* cubic ordered GaAs0.75P0.25 [P-43m]: DFT-HSE06 calculated least direct gap 1.67 eV, calculated band gap with spin-orbit coupling 1.57 eV [measured: GaAs0.75P0.25 (alloy, F-43m): band gap 1.72 eV (film, photoluminescence)]
* monoclinic CuCdGaS3 [Cc]: DFT-HSE06 calculated least direct gap 1.66 eV
* Cu2InBSe4 [I-42m]: DFT-HSE06 calculated least direct gap 0.82 eV, calculated band gap with spin-orbit coupling 0.74 eV
* tetragonal NiSb2O4 [P42/mbc]: DFT-HSE06 calculated least direct gap 3.22 eV, density 5.73 g/cm³, energy above competing phases -22 meV/atom